First-principles data

Compound & Space group & System & Theory & Result & experimental value \\
\hline
Ba-I & - & - & vdW-DF2 & isotropic shear modulus 5.19 GPa; tensile modulus (isotropic) 13.2 GPa; isotropic Poisson's ratio 0.269; second-order elastic constant C11 12.0 GPa; second-order elastic constant C12 8.3 GPa; second-order elastic constant C13 8.3 GPa & shear modulus 4.86 GPa (bcc, 298 K, annealed), Young's modulus 12.4 GPa (bcc), Poisson's ratio 0.28 (bcc, polycrystal, derived from measured elastic moduli), C11 12.6 GPa (single crystal), C12 8 GPa (single crystal) \\
NbN & Fm-3m & - & PBE+D3 & second-order elastic constant C33 735 GPa; second-order elastic constant C44 75.6 GPa; second-order elastic constant C66 75.6 GPa & C44 117 GPa (295 K, neutron scattering) \\
FeNaO₂ & Pna2₁, No. 33 & - & rVV10 & calculated band-gap energy 1.47 eV & - \\
Na₂Zn₃Se₄O₁₂ & C2/c, No. 15 & - & BEEF-vdW & mean atomic volume 15.5 Å3/atom & volume 14.16 Å³/atom (293 K, diffraction) \\
Bi₂Ge₃O₉ & P6₃/m, No. 176 & - & DFT (PBE) & second-order elastic constant C33 60.2 GPa; second-order elastic constant C44 24.3 GPa; second-order elastic constant C66 37.3 GPa & - \\
AlCl3 & C2/m & - & optB86b-vdW & lattice constant a 5.940 Å; lattice parameter b 10.281 Å; cell parameter along the c axis 6.122 Å; angle between the a and c axes 108.45 deg & a = 5.914, b = 10.234, c = 6.148 Å (diffraction structure refinement, on the paper's own axes) \\
Bi2CdS4 & C2/m & - & r2SCAN0 & calculated minimum vertical gap between the valence and conduction bands 3.21 eV & - \\
Cr₂HgS₄ & Fd3̄m, No. 227 & - & RPBE & formation energy per atom -0.51 eV per atom & - \\
fluorite-type TbO₂ & - & valence configuration includes 4f & r2SCAN0 & calculated minimum vertical gap between the valence and conduction bands 3.98 eV & band gap 2.0 eV (fluorite, powder, diffuse reflectance) \\
MgZn2-type Mn₂Hf & - & - & DFT (PBE) & magnetic moment per atom 0.39 μB per atom & - \\
GaBa₂Se₄ & P2₁/c, No. 14 & - & rev-vdW-DF2 & lattice constant a 13.241 Å; lattice parameter b 6.444 Å; cell parameter along the c axis 20.600 Å; angle between the a and c axes 104.51 deg & a = 13.239, b = 6.431, c = 20.643 Å (single crystal, single-crystal X-ray diffraction, on the paper's own axes) \\
In₂SrAs₂ & P6₃/mmc, No. 194 & - & AM05 & second-order elastic constant C33 86.4 GPa; second-order elastic constant C44 28.9 GPa; second-order elastic constant C66 32.1 GPa & - \\